Benchmark for Rb3AuGe4 (Pmmn)

### Volume
| source | value | notes |
|---|---|---|
| expt. | 32.68 Å³/atom | diffraction |
| GGA-PBE | 34.56 Å³/atom | calculated |
| r²SCAN | 33.22 Å³/atom | calculated |
| r2SCAN+rVV10 | 32.28 Å³/atom | calculated |
| HSE | 33.9 Å³/atom | calculated |
| MACE-MPA-0 (machine-learned potential) | 33.96 Å³/atom | calculated |
| PET-OMat-S+D3(BJ) (machine-learned potential) | 31.97 Å³/atom | calculated |
| LDA | 30.55 Å³/atom | calculated |
| GGA-PBEsol | 32.22 Å³/atom | calculated |